DFT results

dolomite-type CaSn(BO3)2 | r²SCAN | ρ 4.17 g cm⁻³ | energy relative to competing phases -16 meV/atom | energy of cohesion 6.11 eV per atom; vs experiment: density = 4.2 g/cm³ (nordenskioldine, dolomite type, measured specific gravity)
AsTeI (P3m1) | r²SCAN | optical dielectric constant calculated with r2SCAN 15.50
LaCuSb2 (#129) | anisotropic Eliashberg theory in r2SCAN | Tc (anisotropic Eliashberg, r2SCAN) 2.0 K; vs experiment: superconducting temperature = 1 K (by resistivity, magnetisation and heat capacity, on a single crystal)
Na3PS4 (sodium thiophosphate) (#31) | r2SCAN+rVV10, for one domain at 0 K | magnitude of the longitudinal piezoelectric coefficient d33 along c 44.7 pC/N
RaHgTeS (#36) | vdW-DF-cx | ρ 7.54 g cm⁻³ | energy relative to competing phases -20 meV/atom
ZrTi(CN2)N2 (#156) | r2SCAN+rVV10 | minimum optical phonon frequency at q = 0 145 1/cm | highest Γ-point phonon frequency including LO–TO splitting 2233 1/cm
CuCrS2 (copper chromium disulfide) (#160) | r2SCAN+rVV10, averaged at 300 K | average hole effective mass 1.13 mₑ
γ-tricalcium phosphate | r²SCAN | ΔHf -3.1 eV per atom; vs experiment: Ca3(PO4)2 (β (low-temperature form), R3c): formation enthalpy = -984.9 kcal/mol (298 K)
Tl3AsO4 (thallium(I) arsenate) (#173) | DD-r2SCANH with spin-orbit coupling | calculated band gap Eg 3.8 eV
Sn(OH)2 (#15) | r2SCAN+rVV10 | highest zone-centre vibrational wavenumber excluding the longitudinal-optical (LO) shift 3618 1/cm | position of the strongest Raman peak between 120 and 400 cm⁻¹ 155 1/cm | differential Raman cross-section per unit volume of the most intense peak between 120 and 400 cm⁻¹ 738.3 10⁻⁹ per cm and steradian | total Raman scattering efficiency in the 120–400 cm⁻¹ range (excluding LO modes) 1865.9 10⁻⁹ per cm and steradian | integrated intensity of the strongest Raman peak between 120 and 400 cm⁻¹ relative to the whole spectrum 26 %
AlSnF5 (#15) | HSE | calculated band gap Eg 4.8 eV
LiCoPO4 (lithium cobalt phosphate) (#62) | r2SCAN+U | calculated direct band gap 3.39 eV; vs experiment: optical gap = 4.6 eV (powder, main absorption edge in diffuse reflectance)